Simulation summary

According to LDA, monoclinic ordered SnSe0.5Te0.5 (#11) (on the lattice of Ge2SeTe) has a calculated band-gap energy of 0.0 eV. According to HSE03, monoclinic Ba2Au2Zn (#12) (+1.6% biaxial strain in the (001) plane, other dimensions held) has a calculated band-gap energy of 0.0 eV. At the r2SCAN level, Ni2PdCuIn2 (P-6m2) shows a calculated band-gap energy of 0.0 eV. At the HSEsol level, rhombohedral Cs2LuScSe4 (#166) shows a calculated band-gap energy of 2.2 eV. At the r2SCAN+D3(BJ) level, rhombohedral K2O (#166) (on the lattice of Tl2O) (remark: doubtful: the gap is so narrow that the bands may be crossed or inverted) shows a calculated band-gap energy of 0.1 eV. According to rev-vdW-DF2, monoclinic SnPt2Se6 (#12) (-0.5% uniaxial strain along [010]) has a calculated band-gap energy of 0.3 eV. According to PBEsol+D3, rhombohedral In5N2P2Sb (#160) (at 1 GPa) has a calculated band-gap energy of 0.0 eV. At the HSEsol level, GeAs4S7 (P-3m1) shows a calculated band-gap energy of 0.9 eV. At the HSE06 level, hexagonal Zr6MnSn2 (#189) (at 6 GPa) shows a calculated band-gap energy of 0.0 eV. When Mg2Ge (Fm-3m) is measured, the band gap is 0.54 eV (polycrystal). According to LAK, tetragonal Mg2Ge (#129) has a calculated band-gap energy of 0.0 eV. At the LDA level, Fe2AgGa3 (P4/mmm) (spins ferromagnetic) shows a calculated band-gap energy of 0.0 eV. In the lab, ScB12 (phase not stated) at ambient pressure shows a band gap of 0 eV (a metal, no gap). According to HSE06, ScB12 (Fm-3m) (at 4.5 GPa) has a calculated band-gap energy of 0.0 eV. In the lab, U3O8 (Amm2) shows a band gap of 1.89 eV (film, UV-vis spectroscopy). At the PBEsol level, orthorhombic U3O8 (#65) (+2.25% biaxial strain in the (010) plane) (remark: doubtful) shows a calculated band-gap energy of 0.0 eV. According to HISS, rhombohedral ScRh4In3 (#166) has a calculated band-gap energy of 0.0 eV. According to r2SCAN, pre-perovskite PbTiO3 (I4/m) (-1.2% uniaxial strain along [001]) has a calculated band-gap energy of 2.7 eV. According to HSE06, orthorhombic CoPt3Ni3 (#44) (on the lattice of CoAu3Ni3) has a calculated band-gap energy of 0.0 eV.